Formula	Space group	Case	Theory	Result	measured
gamma-Mg₂SiO₄	-	-	GGA-PBE	static permittivity 8.1	Mg2SiO4 (Pnma): static permittivity = 6.22
wurtzite CuCl	P63mc	-	PBE+D4	volume 19.4 Å³ per atom	volume = 21.25 Å³/atom (diffraction)
NaCuS	P4/nmm	+2% biaxial strain in the (001) plane	LDA	hole mass (harmonic mean over directions) 0.297 m_e; energy relative to the unstrained cell 3.820 meV/atom; mean in-plane stress, positive in tension 2.004 GPa	-
FeCo2Ni4Au	Pmm2	-	GGA-PBEsol	volume 11.3 Å³ per atom	-